First-principles data

| Formula | Space group | Case | Theory | Result | expt. |
|---|---|---|---|---|---|
| orthorhombic HfTiSi₂O₈ | Pmmm, orthorhombic | -1.5% (010) biaxial strain | r2SCAN | atomic volume 9.5 Å^3/atom | - |
| hexagonal trirubidium antimonide | - | -1.2% (0001) biaxial strain | PBE0@PBE | calculated smallest valence-to-conduction band gap at the same k-point 1.476 eV | unstrained Rb3Sb (β, Fm-3m): band gap = 1.0 eV |
| CaLi2ZrS4 | Pc | - | SevenNet-l3i5 (machine-learned potential) | shear modulus (VRH average) 20.74 GPa; VRH Young's modulus 54.86 GPa | - |
| rhombohedral ordered Ga₀.₅Al₀.₅N | R3̄m, rhombohedral | - | PBEsol | lowest Γ-point phonon frequency excluding acoustic modes (imaginary reported as negative) 135.2 cm-1 | - |
| K2MnF4 | I4/mmm | - | PBEsol | atomic volume 16.2 Å^3/atom | - |
| B2 ruthenium monoaluminide | Pm3̄m, cubic | - | LDA | incompressibility 232 GPa | bulk modulus = 208 GPa (polycrystal, experimental column of Table 8) |
| tetragonal Ta₅Co₁₁ | P4mm, tetragonal | - | MACE-MPA-0 (machine-learned potential) | shear modulus (VRH average) 78.12 GPa; VRH Young's modulus 208.6 GPa; C11 278.1 GPa; C12 180.2 GPa; C13 179.8 GPa; C33 261.0 GPa | - |
| orthorhombic ordered SnS₁.₅Se₀.₅ | Pmc2₁, orthorhombic | +1.2% uniaxial strain parallel to [010] | SevenNet-l3i5+D3(BJ) (machine-learned potential) | atomic volume 24.0 Å^3/atom | - |